## SnHfSi2O8 (space group Imm2), +0.8% biaxial strain in the (001) plane
DFT (PBEsol) results
calculated direct band gap: 2.810 eV

## CuAu-ordered InGaSb2 (space group P-4m2)
SevenNet-l3i5 (machine-learned potential) results
remark: without LO-TO splitting
highest phonon wavenumber at q = 0 (without LO–TO splitting): 178 cm⁻¹

## SrNb3S6 (space group R3m)
DFT (PBE) results
formation energy from the elements: -0.97 eV/atom

## ordered SbCl0.5Br2.5 (space group No. 38)
PBE+D3(BJ) results
direction-averaged hole mass mh (harmonic mean): 1.370 m₀

## HfZr2N3 (space group No. 164)
DFT (PBE) results
density of states N(E) averaged over approximately EF ± 0.2 eV: 0.313 states/eV per atom

## β-yttrium disilicate (space group No. 12), +0.5% uniaxial strain along [010]
MACE-MPA-0 (machine-learned potential) results
remark: without LO-TO splitting
highest phonon wavenumber at q = 0 (without LO–TO splitting): 1032 cm⁻¹

## ordered Zr0.5Ti0.5O2 (space group No. 4)
PET-OMat-S (machine-learned potential) results
volume per atom: 11.0 Å³/atom

## In2GaSb3 (space group No. 44), +1.2% uniaxial strain along [100]
HSE06 hybrid DFT results
calculated direct band gap: 0.398 eV

## LiAuS (space group No. 194)
PBE+D3(BJ) results
remark: doubtful: it relaxed to a cell whose proportions differ from the given one's by over 8%
volume per atom: 17.0 Å³/atom
observed: LiAuS (Fddd): volume 18.69 Å³/atom (153 K, diffraction)

## ordered Mg0.5Cd0.5Te (space group No. 156), +3% shear strain between [1-100] and [0001]
DFT (PBE) results
average nearest-neighbour interatomic distance: 2.831 Å
shortest Mg–X distance (X in the first shell): 2.820 Å
maximum distance from Mg to its first-shell neighbors: 2.831 Å

## Ga2AlSb3 (space group No. 119), -3% biaxial strain in the (001) plane, other dimensions held
DFT (PBEsol) results
lowest zone-center optical phonon frequency (negative if imaginary): 46.25 cm⁻¹

## Al2AsSb (space group R3m), +2.4% biaxial strain in the (10-10) plane
revPBE+D3(BJ) results
strain energy: 11.57 meV per atom
half-trace of the in-plane stress tensor (compression negative): 2.984 GPa

## KCoHf2F11 (space group No. 12)
PBE+U results
magnetic moment: 0.20 μ_B/atom

## ordered LiTa0.5Nb0.5O3 (space group No. 12)
DFT (PBEsol) results
volume per atom: 11.9 Å³/atom

## titanium ditelluride, two-dimensional crystal
DFT (PBE) results
work function Φ: 4.71 eV

## LuAl3O6 (space group No. 146), +1.6% uniaxial strain along [1-100], other dimensions held
AM05 results
calculated Eg: 4.62 eV

## antimony selenide, two-dimensional crystal, +2% uniaxial strain along a shortest lattice vector
DFT (PBEsol) results
lattice parameter a: 4.050 Å
unit-cell edge length b: 9.828 Å
average nearest-neighbour interatomic distance: 2.701 Å
z_max − z_min of the atomic positions: 6.020 Å
shortest Sb–X distance (X in the first shell): 2.618 Å
maximum distance from Sb to its first-shell neighbors: 2.987 Å

## fcc iron
MACE-MPA-0 (machine-learned potential) results
remark: not the ground state
longitudinal sound velocity vl (polycrystalline): 4.266 km s⁻¹
polycrystalline shear wave velocity: 2.896 km s⁻¹
elastic-constant Debye temperature TD: 432.2 K
observed: Fe (Im-3m): longitudinal speed of sound 5.9 km/s (isotropic material), transverse speed of sound 3230 m/s (from measured elastic properties); Fe (phase not stated): Debye temperature 453 K (calorimetric, average over temperature range)

## Pb2ZnS2Se (space group No. 8)
DFT-LDA results
volume per atom: 24.2 Å³/atom

## RuCS (space group No. 31)
DFT (PBE) results
volume per atom: 11.9 Å³/atom

## ordered MoS0.75Se1.25 (space group No. 6), +1% uniaxial strain along [100]
HSE06@PBE results
calculated direct band gap: 1.639 eV

## FeCo2Pt2 (space group No. 139)
EAM (force field) results
remark: doubtful: it relaxed to a cell whose proportions differ from the given one's by over 8%
modulus of rigidity (Hill average): 62.30 GPa
Hill Young's modulus EH: 171.4 GPa
elastic constant C11: 293.5 GPa
elastic constant C12: 217.9 GPa
elastic constant C13: 212.0 GPa
elastic constant C33: 233.9 GPa

## ReSTe, sheet, on the lattice of WSTe
DFT (PBEsol) results
density of states N(E) averaged over approximately EF ± 0.2 eV: 0.997 states/eV per atom

## germanium nitride (space group No. 220), at 6 GPa
PBE0@PBE results
calculated Eg: 4.44 eV